DFT results

formula & space group & system & experiment & functional & volume per atom [A^3/atom] \\
\hline
SnO$_2$ & R32 & - & SnO2 (P42/mnm): volume = 11.92 Å³/atom (diffraction) & GGA-PBE & 27.0 \\
TiNbAlC & P-6m2 & +0.5% biaxial strain in the (0001) plane & - & optB88-vdW & 14.4 \\
LuPb$_2$AsSe$_6$ & P4/mmm & - & - & SevenNet-0 (machine-learned potential) & 28.3 \\
PbSrZr$_2$O$_6$ & Cmmm & - & - & DFT-LDA & 13.6 \\
Cs$_2$MnNiI$_6$ & P-3m1 & -3.6% uniaxial strain along [1-100] & - & GGA-PBE & 40.1 \\
HfMoS5 & Pm & - & - & PET-OMAD-S (machine-learned potential) & 22.4 \\
Sc$_4$AlInN$_6$ & C2/m & -0.5% uniaxial strain along [010] & - & GGA-PBEsol & 10.9 \\
beta-tridymite SiO$_2$ & P6$_3$/mmc & -1.2% biaxial strain in the (0001) plane & unstrained SiO2 (P63/mmc): volume = 15.23 Å³/atom (diffraction) & non-SCC DFTB (tight binding) & 16.0 \\
SnHf$_5$N$_8$ & R-3m & -3% biaxial strain in the (0001) plane & - & MACE-MPA-0 (machine-learned potential) & 12.8 \\
Ru$_2$Ni & P4/nmm & - & - & GGA-PBEsol & 12.4 \\
Ti2Pt2SiGe & P-4m2 & -2.4% uniaxial strain along [100] & - & GGA-PBEsol & 16.8 \\
ordered Cd$_{0.5}$Zn$_{0.5}$S & P6$_3$mc & P3m1 order with 50% unlike pairs & - & Stillinger-Weber (force field) & 22.2 \\